* Mn₂CoGe (space group F4̄3m, No. 216), +1.5% axial strain along [001] at fixed cross-section: r2SCAN meta-GGA calculated energy band gap 0.00 eV
* MgGeZn3O5 (space group Imm2): HISS calculated energy band gap 1.40 eV
* CdHgMn2Te4 (space group P3m1), on the lattice of CdHgZn2Te4: DFT (PBEsol) calculated energy band gap 0.00 eV
* KBa₂TlI₆ (space group R3, No. 146): HISS calculated energy band gap 4.99 eV
* θ-Al2O3 (space group C2/m), at 3 GPa: HSE06 hybrid DFT calculated energy band gap 6.71 eV; vs experimental value: Al2O3 (θ, C2/m) at ambient pressure: band gap 7.4 eV
* TiAuCl6 (space group P-1): HSE06+D3(BJ) (remark: doubtful) calculated energy band gap 0.81 eV
* stannite copper cadmium tin sulfide, external pressure of 3 GPa: TASK calculated energy band gap 0.97 eV; vs experimental value: Cu2CdSnS4 (I-42m) at ambient pressure: band gap 1.41 eV
* NbRhGe (space group F4̄3m, No. 216), +1.5% axial strain along [110] at fixed cross-section: revM11 calculated energy band gap 5.79 eV
* Al2PBi (space group I-42d), +3% uniaxial strain along [001], other dimensions held: HSE06 hybrid DFT calculated energy band gap 1.60 eV
* GaB2P3 (space group P3m1), at 4 GPa: GW (G0W0 from r2SCAN) calculated energy band gap 0.76 eV
* infinite-layer CaCuO₂, (100) biaxial strain, ε = +2%: HSE06 hybrid DFT calculated energy band gap 0.00 eV; vs experimental value: unstrained CaCuO2 (P4/mmm): band gap 1.5 eV
* La2CuPS5 (space group Ima2): HSE06 hybrid DFT calculated energy band gap 2.64 eV
* NaAg₂BiBrCl₅ (space group P1, No. 1): rVV10 calculated energy band gap 2.47 eV
* Mg4SSeTe2 (space group R3m): DFT-LDA calculated energy band gap 1.40 eV
* Sc₂Ag₃ (space group I4/mmm, No. 139): rev-vdW-DF2 calculated energy band gap 0.00 eV
* PbGe₇ (space group I4̄2m, No. 121): r2SCAN meta-GGA calculated energy band gap 0.00 eV
* Ta₅Mo₂ (space group R3̄m, No. 166): HSE06 hybrid DFT calculated energy band gap 0.00 eV
* In₂AlBN₄ (space group I4̄, No. 82), uniaxially strained by +2% along [110]: PBEsol+D3(BJ) calculated energy band gap 1.54 eV
* ZrAl3-type Pd₃In (space group I4/mmm, No. 139), uniaxially strained by +1% along [001]: HSE06 hybrid DFT calculated energy band gap 0.00 eV
* WSSe (space group C2/m, No. 12): HSE06 hybrid DFT calculated energy band gap 0.00 eV; vs experimental value: WSSe (P3m1): optical gap 1.89 eV (film, 1 layer, 4 K, reflectance contrast and photoluminescence)
* Ba₂AgCuTe₂F₂ (space group P4̄m2, No. 115), external pressure of 4 GPa: M06-2X calculated energy band gap 5.08 eV
* GaAlS₂Se (space group Cm, No. 8): HSE06 hybrid DFT calculated energy band gap 3.00 eV
* WZr₄TiN₆ (space group P4mm, No. 99), at the lattice parameters of HfZr₄TiN₆: optB88-vdW calculated energy band gap 0.00 eV
* YCd₂SbO₆ (space group R3, No. 146): DD-RSH-CAM calculated energy band gap 4.78 eV